Formula, Symmetry, Method, Result, experiment
W2TaC2, Immm, SevenNet-l3i5 (machine-learned potential), arithmetic mean of the Voigt and Reuss shear moduli 87.37 GPa; VRH-averaged elastic modulus E 238.3 GPa; Poisson's ratio (Voigt–Reuss–Hill average) 0.364; longitudinal wave speed c_L in a polycrystal 5.106 km/s; polycrystalline transverse sound velocity 2.363 km/s; Debye characteristic temperature from elastic data 344.7 K, -
Y4Pd3PtBi4, P-43m, HSE, arithmetic mean of the Voigt and Reuss shear moduli 44.26 GPa; VRH-averaged elastic modulus E 113.7 GPa; elastic stiffness constant C11 142.1 GPa; elastic stiffness constant C12 60.59 GPa; elastic stiffness constant C44 46.74 GPa; Poisson's ratio (Voigt–Reuss–Hill average) 0.284, -
rutile stannic oxide, -, r²SCAN, arithmetic mean of the Voigt and Reuss shear moduli 98.87 GPa; VRH-averaged elastic modulus E 256.0 GPa; elastic stiffness constant C11 256.3 GPa; elastic stiffness constant C12 175.8 GPa; elastic stiffness constant C13 151.2 GPa, "shear modulus 101.8 GPa (single crystal, average of measured elastic constants), Young's modulus 263 GPa (298 K), C11 261.7 GPa (single crystal), C12 177.2 GPa (cassiterite (rutile structure), 298 K), C13 156 GPa (single crystal, ultrasonic pulse superposition)"
ordered CsAgSe0.5Te0.5, P-6m2, MACE-MPA-0 (machine-learned potential), arithmetic mean of the Voigt and Reuss shear moduli 12.49 GPa; VRH-averaged elastic modulus E 31.33 GPa; elastic stiffness constant C11 54.07 GPa; elastic stiffness constant C12 23.19 GPa; elastic stiffness constant C13 8.62 GPa; elastic stiffness constant C33 24.10 GPa, -
AlGa3In3Sb7, R3m, GGA-PBEsol, arithmetic mean of the Voigt and Reuss shear moduli 24.35 GPa; VRH-averaged elastic modulus E 62.30 GPa; elastic stiffness constant C11 82.15 GPa; elastic stiffness constant C12 31.14 GPa; elastic stiffness constant C13 26.49 GPa; elastic stiffness constant C33 91.11 GPa, -
MoWTaTi, Pm, EAM (force field), arithmetic mean of the Voigt and Reuss shear moduli 87.96 GPa; VRH-averaged elastic modulus E 230.1 GPa; Poisson's ratio (Voigt–Reuss–Hill average) 0.308; longitudinal wave speed c_L in a polycrystal 5.018 km/s; polycrystalline transverse sound velocity 2.644 km/s; Debye characteristic temperature from elastic data 343.8 K, -
AuNbTi2, Fm-3m, SevenNet-0 (machine-learned potential), arithmetic mean of the Voigt and Reuss shear moduli 3.64 GPa; VRH-averaged elastic modulus E 10.82 GPa; elastic stiffness constant C11 153.5 GPa; elastic stiffness constant C12 151.2 GPa; elastic stiffness constant C44 7.40 GPa; Poisson's ratio (Voigt–Reuss–Hill average) 0.488, -
In5Ga2P7, I-4m2, GGA-PBEsol, arithmetic mean of the Voigt and Reuss shear moduli 36.31 GPa; VRH-averaged elastic modulus E 93.04 GPa; elastic stiffness constant C11 126.2 GPa; elastic stiffness constant C12 30.62 GPa; elastic stiffness constant C13 55.00 GPa, -
Zn3Cd2MgSe6, P3m1, PET-MAD-S 1.6 (machine-learned potential), arithmetic mean of the Voigt and Reuss shear moduli 20.60 GPa; VRH-averaged elastic modulus E 54.70 GPa; elastic stiffness constant C11 79.74 GPa; elastic stiffness constant C12 38.92 GPa; elastic stiffness constant C13 34.91 GPa; elastic stiffness constant C33 99.86 GPa, -
CuHg2GaSe3S, P1, GGA-PBEsol, arithmetic mean of the Voigt and Reuss shear moduli 21.42 GPa; VRH-averaged elastic modulus E 57.67 GPa; highest Γ-point phonon frequency of the simulation cell 321.0 cm^-1; formation energy referenced to the I-4 phases of CuHg2GaSe4 and CuHg2GaS4 2.033 meV per atom; Poisson's ratio (Voigt–Reuss–Hill average) 0.346; longitudinal wave speed c_L in a polycrystal 3.618 km/s, -
Pd2Zn3, R-3m, PET-MAD-S 1.6 (machine-learned potential), arithmetic mean of the Voigt and Reuss shear moduli 24.41 GPa; VRH-averaged elastic modulus E 68.52 GPa; elastic stiffness constant C11 209.2 GPa; elastic stiffness constant C12 94.43 GPa; elastic stiffness constant C13 71.18 GPa; elastic stiffness constant C33 180.8 GPa, -
Au2IrMg3, P4/mmm, MACE-MPA-0 (machine-learned potential), arithmetic mean of the Voigt and Reuss shear moduli 35.45 GPa; VRH-averaged elastic modulus E 94.48 GPa; elastic stiffness constant C11 128.3 GPa; elastic stiffness constant C12 76.82 GPa; elastic stiffness constant C13 85.09 GPa; elastic stiffness constant C33 101.3 GPa, -
CdZn3Mg2Se4Te2, P1, PET-OMAD-S (machine-learned potential), arithmetic mean of the Voigt and Reuss shear moduli 18.13 GPa; VRH-averaged elastic modulus E 48.48 GPa; highest Γ-point phonon frequency of the simulation cell 284.9 cm^-1; formation energy referenced to the Cm phases of MgZn2Se2Te and MgCd2Se2Te 0.002 meV per atom; Poisson's ratio (Voigt–Reuss–Hill average) 0.337; longitudinal wave speed c_L in a polycrystal 3.899 km/s, -
NiRu2W, I4/mmm, SevenNet-0 (machine-learned potential), arithmetic mean of the Voigt and Reuss shear moduli 53.39 GPa; VRH-averaged elastic modulus E 150.8 GPa; elastic stiffness constant C11 354.2 GPa; elastic stiffness constant C12 262.1 GPa; elastic stiffness constant C13 270.9 GPa; elastic stiffness constant C33 288.6 GPa, -
ordered Ga0.75Al0.25P0.25Sb0.75, Amm2, PET-OMat-S (machine-learned potential), arithmetic mean of the Voigt and Reuss shear moduli 29.49 GPa; VRH-averaged elastic modulus E 73.71 GPa; Poisson's ratio (Voigt–Reuss–Hill average) 0.250; empirical-model Hv 4.453 GPa; longitudinal wave speed c_L in a polycrystal 4.327 km/s; polycrystalline transverse sound velocity 2.499 km/s, -
Cu2HgSnS2Se2, C2, GGA-PBEsol, arithmetic mean of the Voigt and Reuss shear moduli 22.86 GPa; VRH-averaged elastic modulus E 61.69 GPa; Poisson's ratio (Voigt–Reuss–Hill average) 0.349; longitudinal wave speed c_L in a polycrystal 3.991 km/s; polycrystalline transverse sound velocity 1.922 km/s; Debye characteristic temperature from elastic data 228.1 K, -